We ran TASK on orthorhombic Y2S2Se in Immm (on the lattice of Sc2S2Se) and found that its calculated smallest valence-to-conduction band gap at the same k-point is 2.772 eV.

We ran MS0 on YSc2InN4 in P4mm (+0.75% biaxial strain in the (001) plane) and found that its total energy per atom referenced to zero strain is -0.101 meV/atom and its avg. in-plane stress (+ = tension) is 2.393 GPa.

We ran MACE-MPA-0 (machine-learned potential) on orthorhombic Pb2PtCaO6 in Cmmm (+4.5% uniaxial strain along [100]) and found that its total energy per atom referenced to zero strain is 12.94 meV/atom and its applied uniaxial stress (σ > 0 for tension) is 6.237 GPa.

When tetragonal ZnBeTe2 in P-4m2 is calculated with PET-OMat-S (machine-learned potential), the average κ_L at 300 K is 17.14 W/m·K, the lattice contribution to the thermal conductivity normal to the c axis at 300 K is 18.10 W/m·K, the lattice thermal conductivity κ_L along c at 300 K is 15.20 W/m·K and the Tr(κ_L)/3 at 300 K with zero isotopic mass variance is 18.59 W/m·K.

When tetragonal AlNaSe2 in I-42d is calculated with r²SCAN, the volume is 26.2 Å^3/atom. In experiments on AlNaSe2 (C2/c), the volume is 24.88 Å³/atom (diffraction).

When rhombohedral InGeTe2 in R-3m (+1% uniaxial strain along [1-100]) is calculated with r2SCAN+SOC, the volume is 28.5 Å^3/atom.

We ran r²SCAN on orthorhombic GaY3Se2 in Immm (+1% biaxial strain in the (001) plane) and found that its d_max from Se to its first coordination shell is 2.940 Å and its (001) out-of-plane strain is -0.697 %.

We ran optPBE-vdW on tetragonal Sn2Ti in I4/mcm and found that its volume is 23.2 Å^3/atom.